Q: What does LDA give for a (11-20) slab of ordered Zr0.5Ti0.5N (R-3m, no. 166) (7.7 Å film)?
A: The mean nearest-neighbor separation is 2.045 Å, the extent of the slab's atomic coordinates along the surface normal is 6.066 Å and the shortest interatomic contact is 1.946 Å.

Q: What does HSE06 give for trisodium orthovanadate (I-42m, no. 121) (under +2.4% of biaxial strain in the (001) plane)?
A: The theoretical largest Eg near the Fermi energy is 5.476 eV and the theoretical E_LUMO − E_HOMO is 5.476 eV.

Q: What does PBEsol give for a (111) slab of L12 TiZn3 (Pm-3m, no. 221) (17.8 Å film)?
A: The density of states N(E) averaged over approximately EF ± 0.2 eV is 0.764 states/eV per atom.

Q: What does PBEsol give for Fe4AlGaO8 (F-43m)?
A: The formation energy from the elements is -1.64 eV per atom.

Q: What does PBEsol give for a (110) thin film of BiPb (about 12 Å thick ({100} on the underlying cubic axes))?
A: The lattice constant a is 4.882 Å, the b is 5.086 Å, the mean nearest-neighbor separation is 3.374 Å and the thickness d from the bottommost to the topmost atom is 9.706 Å.

Q: What does MACE-MPA-0 (machine-learned potential) give for As2Ga2In3P3 (R3m, no. 160)?
A: The formation energy from the elements is -0.29 eV per atom.

Task: estimate the HSE06 result for a N(O) center (site 2 of 2) in strontium titanium oxide (P4/mmm, no. 123) (under +1.5% of biaxial strain in the (001) plane, 1 in 18).
Answer: theoretical E_LUMO − E_HOMO 1.781 eV, net spin magnetisation per cell 1 μ_B and largest local magnetic moment (spin contribution) 0.572 μ_B

Task: estimate the SCAN result for a N(O) center (site 2 of 3) in tantalum(V) oxide (C2/m, no. 12) (1 in 20) (remark: doubtful: it includes the strain energy of another functional's geometry).
Answer: ΔE_sub 4.89 eV

Q: What does r2SCAN+D3(BJ) give for a two-dimensional structure of antimony oxysulfide (C2/m, no. 12) (1 layer)?
A: The IP is 5.55 eV.

Task: estimate the PBE result for the (100) surface of Sc4InN5 (C2/m) (4.6 Å film).
Answer: vacuum work function 3.26 eV

Q: What does r2SCAN+rVV10 give for Bi substituting for Se (next to 3 Mo) in NbMoSe4 (P-6m2) (6.25% Bi) (remark: doubtful)?
A: The density of states N(E) averaged over approximately EF ± 0.4 eV is 0.490 states/eV per atom.

Q: What does PBE give for a neutral V(Al) center (6-fold site) in Al2GaInO6 (Cm, no. 8) (30-atom cell, from the pure elements)?
A: The E_f is 11.65 eV.

Task: estimate the PBEsol result for a (10-10) slab of wurtzite zinc monoselenide (10.5 Å film).
Answer: CBM depth below vacuum 4.15 eV
Experimentally, ZnSe (F-43m) has an electron affinity of 4.09 eV (approximate value).

Q: What does HSE06 give for Cl5IK2Re (I4mm, no. 107) (remark: doubtful: it includes the strain energy of another functional's geometry)?
A: The formation energy referenced to the Fm-3m phases of K2ReI6 and K2ReCl6 is 17.03 meV atom⁻¹.

Q: What does HSEsol give for a (11-20) slab of Cr2SbTe (P-6m2, no. 187) (8.0 Å film)?
A: The largest local magnetic moment (spin contribution) is 3.777 μ_B.

Q: What does GFN1-xTB (tight binding) give for ordered Si0.5Ge0.5 (Pmma, no. 51)?
A: The B0 is 77 GPa.

Task: estimate the PBEsol result for a Sb(Sn) center in CHf2Sn MAX phase (1 in 8).
Answer: density of states N(E) averaged over approximately EF ± 0.4 eV 0.351 states/eV per atom

Task: estimate the PBE+D3(BJ) result for a two-dimensional structure of Ga6S5Se (remark: doubtful: it includes the strain energy of another functional's geometry).
Answer: mixing enthalpy ΔH_mix with respect to GaSe and GaS in the same 2D structure 1.788 meV atom⁻¹

Q: What does CHGNet 0.3.0 (machine-learned potential) give for hcp aluminium (P6_3/mmc, no. 194)?
A: The cell volume per atom is 16.6 A^3/atom.
Measurements on Al (Fm-3m) find a volume of 16.41 Å³/atom (diffraction).

Q: What does PET-OMat-S (machine-learned potential) give for TlSe-type thallium indium telluride?
A: The elastic stiffness constant C44 is 6.20 GPa, the Poisson's ratio (Hill) is 0.311, the longitudinal sound velocity vl (polycrystalline) is 2.027 km/s, the S-wave velocity of the polycrystalline material is 1.063 km/s and the elastic Debye temperature θD is 108.3 K.
In experiments on it, the Debye temperature is 148 K (TlSe type).

Q: What does PBEsol give for a (001) slab of ε-FeSi-type nickel monosilicide (4.5 Å film)?
A: The specific surface energy is 1.19 J m⁻².

Task: estimate the LDA result for the (001) surface of YP (Fm-3m) (14.0 Å film).
Answer: vacuum work function 4.34 eV

Task: estimate the r2SCAN+D3(BJ) result for SSe2TeZn4 (Pm, no. 6).
Answer: B0 66 GPa

Task: estimate the WC result for Ag3AuMg4 (Im-3m, no. 229) (remark: doubtful: it includes the strain energy of another functional's geometry).
Answer: formation energy referenced to the Pm-3m phases of MgAu and MgAg -4.200 meV atom⁻¹